Calculated properties

Task: estimate the r²SCAN+rVV10 result for orthorhombic AuS$_{2}$ (space group Fmmm).
Answer: atomic volume 22.1 A^3/atom

Q: What does SevenNet-l3i5 (machine-learned potential) give for rhombohedral ordered Ge$_{1.5}$Sn$_{1.5}$N$_{4}$ (space group R-3m)?
A: The atomic volume is 12.0 A^3/atom.

Q: What does PBEsol give for orthorhombic WTiSi$_{2}$ (space group Pmc2$_{1}$) (+0.75% uniaxial strain along [010])?
A: The atomic volume is 14.2 A^3/atom.

Q: What does PBE give for LaLuAl2O6 (space group R32)?
A: The atomic volume is 10.7 A^3/atom.

Q: What does MACE-MPA-0 (machine-learned potential) give for cubic Mn$_{3}$Ni$_{2}$Si (space group Fd-3m) (+1.5% biaxial strain in the (001) plane)?
A: The atomic volume is 12.7 A^3/atom.

Task: estimate the PBEsol result for dyscrasite (Ag$_{3}$Sb) (space group Pmm2).
Answer: atomic volume 18.8 A^3/atom
Experimentally, it has a volume of 18.93 Å³/atom (diffraction).

Q: What does PBE+D3(BJ) give for NiAs-type MgTe (space group P6$_{3}$/mmc)?
A: The atomic volume is 25.4 A^3/atom.
In experiments on MgTe (P63mc), the volume is 33.00 Å³/atom (diffraction).

Task: estimate the r²SCAN+rVV10 result for LaInN2 (space group P4/mmm) (at 12 GPa).
Answer: atomic volume 14.7 A^3/atom

Q: What does PET-MAD-S 1.6+D3(BJ) (machine-learned potential) give for orthorhombic AlB$_{7}$N$_{8}$ (space group Imm2)?
A: The atomic volume is 9.8 A^3/atom.

Task: estimate the PBEsol result for monoclinic ordered Sn$_{1.5}$Ge$_{0.5}$SiN$_{4}$ (space group Pm) (at 4 GPa).
Answer: atomic volume 13.0 A^3/atom

Q: What does PET-MAD-S 1.6 (machine-learned potential) give for 24R-SiC (+2.4% biaxial strain in the (10-10) plane)?
A: The atomic volume is 10.8 A^3/atom.
As measured, unstrained SiC (24-layer polytype, R3m) has a volume of 10.37 Å³/atom (diffraction).

Task: estimate the PBE result for LaPtGe (space group I41md).
Answer: atomic volume 23.3 A^3/atom